First-principles data

RbAgAlF$_{6}$ (C2, monoclinic), on the lattice of RbAgGaF6; HSE06; calculated E$_{gap}$ 0.00 eV
Ti$_{3}$Ru$_{2}$CoAl$_{3}$ (P$\bar{6}$2m, hexagonal); HSE06; calculated E$_{gap}$ 0.00 eV
Ba$_{3}$Al$_{2}$MoO$_{9}$ (P$\bar{3}$m1, trigonal); M08-HX; calculated E$_{gap}$ 6.14 eV
CsRbLi$_{4}$Br$_{6}$ (C2/m, monoclinic), on the lattice of CsRbLi4Cl6; HSE06; calculated E$_{gap}$ 5.89 eV
SrGaP (P4/nmm, tetragonal); OFR2; calculated E$_{gap}$ 0.00 eV
ordered LiSrBr$_{0.5}$Cl$_{2.5}$ (P1, triclinic); r2SCAN+rVV10; calculated E$_{gap}$ 5.52 eV
ZnIn$_{3}$AsS$_{4}$ (P1, triclinic); HISS; calculated E$_{gap}$ 2.66 eV
Ta$_{4}$WCr (P4/mmm, tetragonal); r2SCAN+rVV10; calculated E$_{gap}$ 0.00 eV
BaCa$_{2}$Mg$_{6}$Sb$_{6}$ (P$\bar{3}$1m, trigonal); revM06; calculated E$_{gap}$ 2.70 eV
Fr$_{2}$CuAgS$_{4}$ (Amm2, orthorhombic); HISS; calculated E$_{gap}$ 1.90 eV
Rb$_{2}$NaInF$_{6}$ (I4/m, tetragonal), +3.6% biaxial strain in the (110) plane, other dimensions held; TASK; calculated E$_{gap}$ 8.20 eV
BaSr$_{2}$NiO$_{4}$ (C2/c, monoclinic), at 7.5 GPa; revM11; calculated E$_{gap}$ 8.94 eV
Cu2GeS3 (Imm2); EV93; calculated E$_{gap}$ 0.00 eV; vs observed: Cu2GeS3 (Cc): band gap 1.59 eV (exciton photoluminescence)
Lu2Si2O7 (P21/c); HSE06; calculated E$_{gap}$ 6.69 eV; vs observed: Lu2Si2O7 (C2/m): optical gap 7.15 eV (10 K, exciton peak in synchrotron VUV luminescence excitation)
TiMoCN (R$\bar{3}$m, rhombohedral), on the lattice of TiNbCN; HISS+SOC; calculated E$_{gap}$ 0.00 eV
NiAs-type ScTe (P63/mmc), +3% uniaxial strain along [11-20]; HSE06; calculated E$_{gap}$ 0.00 eV